First-principles data

We ran r2SCAN meta-GGA on AgAuTeS3 (space group P21/m, monoclinic) and found that its mass density is 6.27 g/cc, its formation energy ΔE_cp relative to the most competing phases is 21 meV/atom and its E_coh per atom is 2.96 eV per atom.
We ran RPBE on Ta4Ag3Al4C2 (tantalum silver aluminum carbide) (space group P-3m1, trigonal) (compare: mixture) and found that its RPBE equilibrium volume is 15.90 Å³/atom and its RPBE formation energy is -0.333 eV per atom.
When a (111)-oriented L12 VAl3 surface (space group Pm-3m, cubic) is calculated with r2SCAN meta-GGA, the γ_surf is 1.06 J m-2.
We ran r2SCAN+rVV10 on the (210) surface of GeO2 (space group Pbca) and found that its ionisation potential from a semi-local functional is 8.33 eV and its semi-local DFT electron affinity (EA) is 5.33 eV.
When BaSc2Zr2Sb2S (space group I4/mmm, tetragonal) is calculated with r2SCAN meta-GGA, the bulk modulus K is 73 GPa.
Measurements on MoN (phase not stated) find a density of 9180 kg/m³. We ran r2SCAN meta-GGA on MoN (molybdenum nitride) (space group P63/mmc, hexagonal) and found that its mass density is 9.14 g/cc, its E_coh per atom is 5.71 eV per atom and its Fermi-level density of states is 0.34 per eV per atom.
We ran r2SCAN meta-GGA on intermetallic V6Ni20ZnGa (space group P21/m, monoclinic) and found that its modulus of rigidity is 96 GPa and its modulus of elasticity in tension is 252 GPa.
When Zr4Cd2GaN2 (space group R3m) is calculated with r2SCAN meta-GGA, the ΔE_f is -1.03 eV per atom.
When Ca2YAu2O4Cl (space group P-3m1) is calculated with the study of doping limits (r2SCAN, against HSE06's band edges), the p-type doping limit above the VBM is 0.10 eV and the n-type doping limit below the CBM is 2.61 eV.
We ran HSE06 hybrid DFT on WOTe7Cl5 (space group Pcca, orthorhombic) and found that its calculated E_gap is 1.36 eV.
We ran HSE06 hybrid DFT on RbSbO3 (space group Pn-3, cubic) and found that its calculated E_g (direct) is 3.72 eV and its calculated E_gap with SO coupling is 3.72 eV.
When the (10-11) surface plane of Nd2O2(CN2) (space group P-3m1, trigonal) is calculated with r2SCAN+rVV10 (remark: 4f levels left out), the ionisation potential from a semi-local functional is 5.61 eV and the semi-local DFT electron affinity (EA) is 1.62 eV.
We ran r2SCAN meta-GGA on a neutral gallium vacancy (V_Ga) in intermetallic Ti6RhGa (space group Pm-3, cubic) and found that its change in net spin moment caused by a single vacancy is 2.03 μB.
When Li6Hg3Al4SiS14 (space group P3, trigonal) is calculated with r2SCAN meta-GGA, the bulk modulus K is 45 GPa.
We ran r2SCAN meta-GGA on Zr6Cu3P8 (space group Pm) and found that its mass density is 5.49 g/cc, its formation energy ΔE_cp relative to the most competing phases is 39 meV/atom, its E_coh per atom is 5.42 eV per atom and its Fermi-level density of states is 0.30 per eV per atom.
We ran r2SCAN+rVV10 on Bi3Sb2Br2F13 (space group Cc, monoclinic) and found that its mass density is 6.58 g/cc, its formation energy ΔE_cp relative to the most competing phases is 20 meV/atom and its E_coh per atom is 3.73 eV per atom.
When the (11-1) surface plane of Cs8HfMo6O24 (cesium hafnium molybdenum oxide) (space group C2/m, monoclinic) is calculated with r2SCAN meta-GGA, the IP is 6.05 eV.
When Zr2RhB5 (zirconium rhodium boride) (space group R-3m, rhombohedral) is calculated with r2SCAN meta-GGA, the ΔE_f is -0.82 eV per atom.
When NaCa3Dy2Ru6AlSi5 (space group P4mm) is calculated with r2SCAN meta-GGA, the ΔE_f is -0.70 eV per atom.
When NaVO3 (Pnma) is measured, the volume is 13.85 Å³/atom (diffraction). We ran r2SCAN meta-GGA on beta-NaVO3 (space group Pnma, orthorhombic) and found that its volume is 13.7 Å³/atom.
We ran HSE06 hybrid DFT on Mg6SbAsN2 (space group Fm-3m, cubic) and found that its hole Fermi surface complexity factor (HSE06) is 1.9, its smallest principal hole effective mass (HSE06) is 0.42 m₀, its maximum effective mass of holes over all directions with the HSE06 hybrid functional is 0.42 m₀, its HSE06 minimum direct VB1–VB2 splitting near the VBM is 0.00 eV, its assured hole Fermi surface complexity factor (HSE06) is 1.9 and its assured hole density-of-states effective mass (HSE06) is 0.65 m₀.
We ran DFT (PBEsol) on Ta6In3C4 (tantalum indium carbide) (space group P-6m2, hexagonal) and found that its mass density is 12.96 g/cc, its formation energy ΔE_cp relative to the most competing phases is 24 meV/atom and its Fermi-level density of states is 0.36 per eV per atom.
We ran r2SCAN meta-GGA on a (0001)-oriented Ti7Si3N9 surface (space group P3m1, trigonal) and found that its γ_surf is 0.04 J m-2.
When r-BS is calculated with vdW-DF-cx, the ΔE_f is -0.47 eV per atom.